| compound | space group | case | method | result | expt. |
|---|---|---|---|---|---|
| Hf2CoNi3Si4 | C222, No. 21 | - | PBE | heat of formation -0.75 eV/atom | - |
| RuPtNi2Al8 | C2, No. 5 | shear strain of +3.38% between the [010] and [100] directions | PBE | electronic density of states near the Fermi level (within about 0.4 eV) 0.454 states/eV per atom; strain energy per atom 2.824 meV/atom; shear stress 1.738 GPa | - |
| ordered GaP0.5As0.5 | P-4m2, No. 115 | using the Al2PAs cell parameters | PBE | calculated band-gap energy 0.83 eV | unstrained GaP0.5As0.5 (alloy, F-43m): band gap 2.0 eV (300 K) |
| ScSnGeSbSe5 | P3m1, No. 156 | ε_biax = +2% in the (0001) plane, all other strains zero | r2SCAN | conduction-band effective mass 0.37 mₑ | - |